Calculated properties

LDA predicts that diamond cubic Si [Fd-3m] has a Poisson's ratio (Hill) of 0.223, a Vickers hardness (empirical model) of 9.937 GPa, a longitudinal wave velocity of the polycrystalline aggregate of 8.798 km/s, a polycrystalline transverse sound velocity of 5.255 km/s and a Debye temperature from elastic constants of 642.5 K. In experiments on Si (Fd-3m), the Poisson's ratio is 0.28 (diamond cubic, 300 K, (100) orientation), the microindentation hardness is 1150 kgf/mm², the longitudinal speed of sound is 8.99 km/s (single crystal), the transverse speed of sound is 5.35 km/s (298 K, isotropic average from elastic moduli) and the Debye temperature is 640 K (diamond, 300 K).
PBE gives rock-salt CdTe [Fm-3m] a Poisson's ratio (Hill) of 0.325, a longitudinal wave velocity of the polycrystalline aggregate of 3.228 km/s, a polycrystalline transverse sound velocity of 1.645 km/s and a Debye temperature from elastic constants of 179.1 K. In experiments on CdTe (phase not stated), the Debye temperature is 158 K (bulk value). In experiments on CdTe (zincblende, F-43m), the Poisson's ratio is 0.41, the longitudinal speed of sound is 3.4 km/s (300 K) and the transverse speed of sound is 1.7 km/s (300 K).
PBE predicts that Ru3ScC [Pm-3m] has a Poisson's ratio (Hill) of 0.253, a longitudinal wave velocity of the polycrystalline aggregate of 6.947 km/s, a polycrystalline transverse sound velocity of 3.997 km/s and a Debye temperature from elastic constants of 554.7 K.
r2SCAN+rVV10 gives rock-salt ScN [Fm-3m] a Poisson's ratio (Hill) of 0.186, a longitudinal wave velocity of the polycrystalline aggregate of 10.17 km/s, a polycrystalline transverse sound velocity of 6.315 km/s and a Debye temperature from elastic constants of 923.4 K. In the lab, it shows a Debye temperature of 721 K.
PBE gives NaCl-type AgCl a Poisson's ratio (Hill) of 0.423, a longitudinal wave velocity of the polycrystalline aggregate of 3.080 km/s, a polycrystalline transverse sound velocity of 1.127 km/s and a Debye temperature from elastic constants of 135.9 K. In the lab, it shows a Poisson's ratio of 0.41 (cerargyrite), a longitudinal speed of sound of 3.114 km/s (rock salt, 295 K, Hill average of single-crystal elastic constants, ultrasonic pulse), a transverse speed of sound of 1.194 km/s (rock salt, 295 K, Hill average of single-crystal elastic constants, ultrasonic pulse) and a Debye temperature of 183 K (298 K, calorimetric, room temperature fit).
PBE predicts that pyrite-type MgTe2 has a Poisson's ratio (Hill) of 0.258, a longitudinal wave velocity of the polycrystalline aggregate of 3.601 km/s, a polycrystalline transverse sound velocity of 2.055 km/s and a Debye temperature from elastic constants of 219.1 K.
PBEsol predicts that cubic PbCsF3 [Pm-3m] has a Poisson's ratio (Hill) of 0.330, a longitudinal wave velocity of the polycrystalline aggregate of 3.406 km/s, a polycrystalline transverse sound velocity of 1.715 km/s and a Debye temperature from elastic constants of 203.2 K.
PBEsol gives GeSb [Fm-3m] a Poisson's ratio (Hill) of 0.278, a longitudinal wave velocity of the polycrystalline aggregate of 4.175 km/s, a polycrystalline transverse sound velocity of 2.316 km/s and a Debye temperature from elastic constants of 268.4 K.
r2SCAN predicts that Ag2Mg [Fd-3m] has a Poisson's ratio (Hill) of 0.348, a longitudinal wave velocity of the polycrystalline aggregate of 4.078 km/s, a polycrystalline transverse sound velocity of 1.970 km/s and a Debye temperature from elastic constants of 245.8 K.
PBEsol gives MoO2 [Fd-3m] a Poisson's ratio (Hill) of 0.365, a longitudinal wave velocity of the polycrystalline aggregate of 4.881 km/s, a polycrystalline transverse sound velocity of 2.253 km/s and a Debye temperature from elastic constants of 337.8 K.
PBEsol gives cubic HfO2 a Poisson's ratio (Hill) of 0.308, a longitudinal wave velocity of the polycrystalline aggregate of 6.204 km/s, a polycrystalline transverse sound velocity of 3.265 km/s and a Debye temperature from elastic constants of 493.4 K. Experimentally, HfO2 (P21/c) has a Debye temperature of 484 K (polycrystal, from elastic constants, from sonic-resonance elastic moduli). Experimentally, HfO2 (phase not stated) has a Poisson's ratio of 0.2.
LDA predicts that rock-salt SiC [Fm-3m] has a Poisson's ratio (Hill) of 0.165, a longitudinal wave velocity of the polycrystalline aggregate of 11.81 km/s, a polycrystalline transverse sound velocity of 7.479 km/s and a Debye temperature from elastic constants of 1226 K. Experiment gives SiC (phase not stated) a Poisson's ratio of 0.17 (single crystal), a longitudinal speed of sound of 12.5 km/s (macroscopically isotropic), a transverse speed of sound of 7.43 km/s (ultrasonic) and a Debye temperature of 1200 K (298 K).
PBE predicts that TiSrO3 [Pm-3m] (on the lattice of SrHfO3) has a Poisson's ratio (Hill) of 0.174, a longitudinal wave velocity of the polycrystalline aggregate of 6.376 km/s, a polycrystalline transverse sound velocity of 4.005 km/s and a Debye temperature from elastic constants of 542.4 K. In the lab, unstrained TiSrO3 (Pm-3m) shows a Debye temperature of 490 K. In the lab, unstrained TiSrO3 (perovskite, Pm-3m) shows a Poisson's ratio of 0.226 (298 K, Hill average of single-crystal elastic constants, ultrasonic pulse) and a transverse speed of sound of 4.778 km/s (298 K, Hill average of single-crystal elastic constants, ultrasonic pulse). In the lab, unstrained TiSrO3 (perovskite, cubic, Pm-3m) shows a longitudinal speed of sound of 8.029 km/s (298 K, Hill average of single-crystal constants, ultrasonic pulse).
PBE predicts that CeS [Fm-3m] has a Poisson's ratio (Hill) of 0.249, a longitudinal wave velocity of the polycrystalline aggregate of 5.006 km/s, a polycrystalline transverse sound velocity of 2.892 km/s and a Debye temperature from elastic constants of 336.1 K.
PBEsol gives Heusler Ru2TiSn [Fm-3m] a Poisson's ratio (Hill) of 0.282, a longitudinal wave velocity of the polycrystalline aggregate of 6.149 km/s, a polycrystalline transverse sound velocity of 3.387 km/s and a Debye temperature from elastic constants of 455.1 K.
PW91 gives ordered Si0.375Ge0.625 [P-43m] a Poisson's ratio (Hill) of 0.203, a Vickers hardness (empirical model) of 8.076 GPa, a longitudinal wave velocity of the polycrystalline aggregate of 5.936 km/s, a polycrystalline transverse sound velocity of 3.624 km/s and a Debye temperature from elastic constants of 420.2 K.